compound  symmetry  case  functional  remark  result  measured
hexagonal VCo3  P63/mmc, hexagonal  (0001) in-plane biaxial strain of -1.5%  DFT-HSE06  doubtful: the average over energy may be far from the value at the Fermi level itself, and can even change the other way  density of states within about 0.4 eV of the Fermi level 0.336 states/eV per atom  -
tetragonal Co2NiGa  P4/mmm, tetragonal  +−+− spin arrangement  DFT-PBEsol  -  density of states within about 0.4 eV of the Fermi level 1.513 states/eV per atom; largest spin moment on one atom 0.995 μB  -
cubic Mn4FeRu3Ni4Ga4  P-43m, cubic  under uniaxial strain of -0.75% in the [111] direction  DFT-r2SCAN  -  density of states within about 0.4 eV of the Fermi level 0.510 states/eV per atom; spin polarisation near the Fermi level 63.14 %; largest spin moment on one atom 3.419 μB; energy relative to the unstrained cell 0.694 meV/atom; uniaxial stress, positive in tension -2.448 GPa  -
rhombohedral Co3GaVSe8  R3m, rhombohedral  -  DFT-r2SCAN  -  density of states within about 0.4 eV of the Fermi level 0.406 states/eV per atom  -
monoclinic Cu4Rh2NiAl7  C2/m, monoclinic  -  r²SCAN+rVV10  -  density of states within about 0.4 eV of the Fermi level 0.257 states/eV per atom  -
tetragonal VWMoPd  P4mm, tetragonal  P4mm ordering, 43% unlike pairs  DFT-HSE06  -  density of states within about 0.4 eV of the Fermi level 0.492 states/eV per atom  -
tetragonal Ir2CoPt  P4mm, tetragonal  90° spiral magnetic order  DFT (LDA)  -  density of states within about 0.4 eV of the Fermi level 1.282 states/eV per atom; largest spin moment on one atom 0.940 μB  -
monoclinic Ge2SbTe2Se  Pm, monoclinic  -  optB88-vdW  -  density of states within about 0.4 eV of the Fermi level 0.262 states/eV per atom  -
Ti2Si3  P-4c2  -  DFT-r2SCAN  -  density of states within about 0.4 eV of the Fermi level 0.684 states/eV per atom  -
HfZr2Pd4As4  Pm  +2.25% uniaxial strain along [001]  mBEEF  doubtful: the average over energy may be far from the value at the Fermi level itself, and can even change the other way  density of states within about 0.4 eV of the Fermi level 0.213 states/eV per atom  -
monoclinic La4Cd4SiGe3  C2, monoclinic  -  DFT-r2SCAN  -  density of states within about 0.4 eV of the Fermi level 0.491 states/eV per atom; shear modulus (Hill average) 40.34 GPa; Young's modulus (Hill average) 100.9 GPa; Poisson's ratio (Hill average) 0.251; longitudinal speed of sound in a polycrystal 4.245 km/s; transverse speed of sound in a polycrystal 2.449 km/s  -
orthorhombic cadmium germanium arsenide (CdGeAs2)  Amm2, orthorhombic  using the CdSiAs2 cell parameters  SG4  -  density of states within about 0.4 eV of the Fermi level 0.266 states/eV per atom  -
orthorhombic MnCoSi  Pnma  +3% biaxial strain in the (001) plane, other dimensions held  AM05+SOC  -  density of states within about 0.4 eV of the Fermi level 0.671 states/eV per atom; largest spin moment on one atom 2.941 μB; largest orbital moment on one atom, in size 0.032 μB  unstrained MnCoSi (Pnma): ordered moment = 2.6 μB (for Mn, 4.2 K, neutron diffraction)
orthorhombic Mg5Ir6Al  Immm, orthorhombic  -  HISS  -  density of states within about 0.4 eV of the Fermi level 0.333 states/eV per atom  -
rhombohedral In4Al3N4Sb3  R3m, rhombohedral  -  DFT-PBEsol  -  density of states within about 0.4 eV of the Fermi level 0.276 states/eV per atom  -
TiRuSi  Pnma  -4.5% biaxial strain in the (001) plane  r²SCAN+SOC  -  density of states within about 0.4 eV of the Fermi level 0.438 states/eV per atom  -
cubic PtSbS  P213, cubic  at 2 GPa  DFT (LDA)  -  density of states within about 0.4 eV of the Fermi level 0.418 states/eV per atom  -
Ag5In2  Cccm  -  DFT-r2SCAN  -  density of states within about 0.4 eV of the Fermi level 0.303 states/eV per atom  -
monoclinic Li3MgRh4Zn4  Cm, monoclinic  -  vdW-DF3-opt1  -  density of states within about 0.4 eV of the Fermi level 0.464 states/eV per atom  -
monoclinic Zr4Pt4SiGe3  Pm, monoclinic  -  DFT-r2SCAN  -  density of states within about 0.4 eV of the Fermi level 0.241 states/eV per atom; shear modulus (Hill average) 93.13 GPa; Young's modulus (Hill average) 239.1 GPa; Poisson's ratio (Hill average) 0.284; longitudinal speed of sound in a polycrystal 5.210 km/s; transverse speed of sound in a polycrystal 2.863 km/s  -
monoclinic Ti5Cr3C2N2  C2, monoclinic  -  DFT-PBEsol  -  density of states within about 0.4 eV of the Fermi level 0.748 states/eV per atom; spin polarisation near the Fermi level 4.51 %; largest spin moment on one atom 0.788 μB  -
monoclinic Cr2HfZr2S8  C2/m, monoclinic  -  OFR2  -  density of states within about 0.4 eV of the Fermi level 0.350 states/eV per atom; spin polarisation near the Fermi level 10.22 %; largest spin moment on one atom 2.809 μB  -
LaCu7O12  Im-3  -  DFT-PBEsol  -  density of states within about 0.4 eV of the Fermi level 0.472 states/eV per atom  -
monoclinic AgAu7CuSn2  Cm, monoclinic  -2.25% strain along [100], no Poisson relaxation  HSEsol  -  density of states within about 0.4 eV of the Fermi level 0.264 states/eV per atom  -